Simulation summary

formula; space group; system; theory; remark; result; expt.
LaBiAl₂O₆; P4/nbm; -; MACE-MPA-0 (machine-learned potential); -; "max. Γ phonon freq. (computed cell) 711.2 1/cm; energy relative to the I-42m ordering 1.104 meV/atom"; -
Cr₃NaN; P-4m2; -; PET-OMat-S (machine-learned potential); doubtful; max. Γ phonon freq. (computed cell) 585.6 1/cm; -
Hg₂Sb₂Te₅; P3m1; P3m1 atomic arrangement with 29% mixed pairs; PET-MAD-S 1.6 (machine-learned potential); -; "max. Γ phonon freq. (computed cell) 156.8 1/cm; ΔE relative to the P-3m1 ordered structure (29% unlike pairs) 34.90 meV/atom"; -
SrBiNO2; I4/mcm; -; MACE-MPA-0 (machine-learned potential); -; max. Γ phonon freq. (computed cell) 573.4 1/cm; -
TeMoO₆; P4/n; at the lattice parameters of WMoO₆; SevenNet-l3i5 (machine-learned potential); -; max. Γ phonon freq. (computed cell) 865.3 1/cm; -
Sr₂HfSnO₆; P4/mcc; -; DFT-PBE; -; "max. Γ phonon freq. (computed cell) 777.8 1/cm; energy relative to the I4/m ordering 5.183 meV/atom"; -
H₂MgO₂; C2/m; at the lattice parameters of H₂MnO₂; rVV10; -; max. Γ phonon freq. (computed cell) 3648 1/cm; -
Ga2TaNbN4; P3m1; P3m1 order with 10% unlike pairs; MACE-MPA-0 (machine-learned potential); -; "max. Γ phonon freq. (computed cell) 616.1 1/cm; ΔE relative to the P-6m2 ordered structure (40% unlike pairs) 46.70 meV/atom"; -
Sn₂SiGeO₈; Pmmn; -; rigid-ion Morse (force field); -; "max. Γ phonon freq. (computed cell) 966.1 1/cm; energy relative to the Imm2 ordering -3.448 meV/atom"; -
CoZnTe₂; P-4m2; under biaxial strain of +1.5% in the (001) plane; DFT-PBEsol; -; "max. Γ phonon freq. (computed cell) 239.4 1/cm; maximum local spin moment 1.641 μ_B; strain energy E_s 2.063 meV/atom; mean biaxial stress (tension positive) 0.857 GPa"; -
Li₂TaNbO₆; C2/m; -; MACE-MPA-0 (machine-learned potential); -; "max. Γ phonon freq. (computed cell) 743.9 1/cm; energy relative to the C2 ordering 0.338 meV/atom"; -
Sn2MnO4; Fmmm; -; CHGNet 0.3.0 (machine-learned potential); doubtful: it relaxed to a cell whose proportions differ from the given one's by over 8%; max. Γ phonon freq. (computed cell) 616.1 1/cm; -
ZnO; R-3m; at the lattice parameters of NiO; CHGNet 0.3.0 (machine-learned potential); -; max. Γ phonon freq. (computed cell) 579.6 1/cm; -
ordered PbS₀.₇₅Se₀.₂₅; I4/mmm; -; SevenNet-0 (machine-learned potential); -; "max. Γ phonon freq. (computed cell) 196.0 1/cm; energy relative to the P4/mmm ordering 0.593 meV/atom"; -
CoCl₂; C2/m; -; rVV10; -; "max. Γ phonon freq. (computed cell) 254.5 1/cm; maximum local spin moment 2.475 μ_B"; CoCl2 (rhombohedral, R-3m): ordered moment 3.1 μB (for Co, neutron diffraction)
MnS; R-3m; -; DFT-PBE; -; "max. Γ phonon freq. (computed cell) 283.5 1/cm; maximum local spin moment 4.145 μ_B"; MnS (Fm-3m): ordered moment 4.54 μB (for Mn, at 4.2 K, by neutron diffraction)
InHg₃O₂; Pmma; -; MACE-MPA-0 (machine-learned potential); -; max. Γ phonon freq. (computed cell) 581.5 1/cm; -
HfTiNbN₃; Cmcm; -; MACE-MPA-0 (machine-learned potential); -; "max. Γ phonon freq. (computed cell) 511.7 1/cm; energy relative to the I4mm ordering 6.916 meV/atom"; -
MgMnO3; I4/mcm; -; PET-OMat-S (machine-learned potential); -; max. Γ phonon freq. (computed cell) 790.2 1/cm; -
SrPbTiSnO₆; P4/nmm; -; DFT-PBE; -; "max. Γ phonon freq. (computed cell) 808.1 1/cm; energy relative to the F-43m ordering 11.26 meV/atom"; -
CsSrF₃; R-3c; -; DFT-PBEsol; -; max. Γ phonon freq. (computed cell) 418.2 1/cm; -
NiPt6Ge; P4/mmm; -; SevenNet-0 (machine-learned potential); -; max. Γ phonon freq. (computed cell) 175.2 1/cm; -
NaLiSe2; P3m1; -; PET-OMAD-S+D3(BJ) (machine-learned potential); -; "max. Γ phonon freq. (computed cell) 275.4 1/cm; energy relative to the P63/mmc ordering 1.755 meV/atom"; -
Hf₂N₂O; Cmc2₁; -; DFT-PBE; -; max. Γ phonon freq. (computed cell) 852.2 1/cm; -
Pd; Fm-3m; -; SevenNet-l3i5 (machine-learned potential); -; max. Γ phonon freq. (computed cell) 190.8 1/cm; -
gray As; R-3m; -; PW91; -; max. Γ phonon freq. (computed cell) 253.9 1/cm; -
rhombohedral Bi; R-3m; -; vdW-DF-C09; -; max. Γ phonon freq. (computed cell) 100.5 1/cm; -
ZrO₂; Pbcn; -; DFT-PBEsol; -; max. Γ phonon freq. (computed cell) 756.5 1/cm; -
SnS; Imm2; under biaxial strain of -1.2% in the (010) plane; rev-vdW-DF2; -; "max. Γ phonon freq. (computed cell) 100.7 1/cm; strain energy E_s 3.465 meV/atom; mean biaxial stress (tension positive) -1.897 GPa"; -
NiO; R-3m; +5.4% shear strain between [11-20] and [1-100]; DFT-PBE; -; "max. Γ phonon freq. (computed cell) 431.3 1/cm; maximum local spin moment 1.347 μ_B; strain energy E_s 6.376 meV/atom; τ 4.119 GPa"; unstrained NiO (rhombohedral, R-3m): ordered moment 2 μB (for Ni, neutron diffraction)
In2TeS; Amm2; -; PET-OMat-S (machine-learned potential); -; "max. Γ phonon freq. (computed cell) 296.5 1/cm; energy relative to the Fmmm ordering 0.633 meV/atom"; -
Pb2SnHgTe4; I4/mmm; -; MACE-MPA-0 (machine-learned potential); -; "max. Γ phonon freq. (computed cell) 102.8 1/cm; energy relative to the P4mm ordering 1.410 meV/atom"; -